First-principles data

rhombohedral Pd2Mn3O8 [R-3m]
functional: PBE+U
atomic volume: 12.2 Å³/atom

TaNbN [Cm], -0.8% biaxial strain in the (001) plane
functional: DFT-PBEsol
atomic volume: 13.0 Å³/atom

Mg2GeSiN4 [P21], +1% biaxial strain in the (010) plane
functional: PET-OMAD-S (machine-learned potential)
atomic volume: 11.4 Å³/atom

orthorhombic Ta2WAl9 [Fmmm]
functional: DFT-PBEsol
atomic volume: 15.5 Å³/atom

trigonal ZrSnS2Se2 [P3m1]
functional: PET-OMat-S+D3(BJ) (machine-learned potential)
atomic volume: 23.8 Å³/atom

hexagonal LaMgGa [P-6m2]
functional: SevenNet-0 (machine-learned potential)
atomic volume: 25.5 Å³/atom
measured: LaMgGa (P-62m): volume 25.56 Å³/atom (diffraction)

rhombohedral Li8ZrO6 [R-3]
functional: SevenNet-l3i5+D3(BJ) (machine-learned potential)
atomic volume: 8.8 Å³/atom

cubic perovskite YAlO3
functional: DFT (r2SCAN)
atomic volume: 10.0 Å³/atom
measured: YAlO3 (P63/mmc): volume 12.34 Å³/atom (diffraction)

trigonal Cu3In [P-3m1], at 2 GPa
functional: DFT (LDA)
atomic volume: 13.5 Å³/atom

trigonal Ge2InSbTe5 [P3m1], +0.8% uniaxial strain along [1-100]
functional: rev-vdW-DF2
atomic volume: 31.3 Å³/atom

NiAs-type PtSn [P63/mmc]
functional: DFT (r2SCAN)
atomic volume: 20.4 Å³/atom
measured: volume 19.81 Å³/atom (diffraction)

Cu2GePBi [P4mm]
functional: DFT-PBE
atomic volume: 20.7 Å³/atom

hexagonal LaCl3 [P63/m], at 6 GPa
functional: DFT (r2SCAN)
atomic volume: 23.6 Å³/atom

EuRu2Ga10 [Cmcm]
functional: PBE+U
atomic volume: 17.3 Å³/atom

Pd2NiPtGe4 [Pm], -2.4% biaxial strain in the (001) plane
functional: DFT (LDA)
atomic volume: 14.8 Å³/atom

Tl2MgZnH6 [Fm-3m]
functional: DFT-PBEsol
atomic volume: 11.9 Å³/atom